Calculated properties

Q: What does DFT-HSE06 give for La2InN [Cmcm, No. 63]?
A: The volume is 24.3 Å³/atom.

Task: estimate the DFT-r2SCAN result for TiCo4Al3 [I4/mmm, No. 139].
Answer: volume 11.8 Å³/atom

Q: What does r²SCAN+rVV10 give for Nd3CuSiS7 [P6_3, No. 173]?
A: The volume is 21.4 Å³/atom.

Task: estimate the DFT-r2SCAN result for TiTaN [P3m1, No. 156].
Answer: volume 12.8 Å³/atom

Task: estimate the DFT-r2SCAN result for scheelite-type YVO4 [I41/a].
Answer: volume 11.8 Å³/atom
When YVO4 (I41/amd) is measured, the volume is 13.28 Å³/atom (diffraction).

Task: estimate the DFT-r2SCAN result for BaCuBi [P6_3/mmc, No. 194].
Answer: volume 30.9 Å³/atom
In the lab, BaCuBi (P63/mmc) shows a volume of 30.43 Å³/atom (diffraction).

Q: What does DFT-HSE06 give for Mg2InN [Pmmn]?
A: The volume is 16.7 Å³/atom.

Task: estimate the r²SCANh result for ZnGaPS [R3m, No. 160].
Answer: volume 19.9 Å³/atom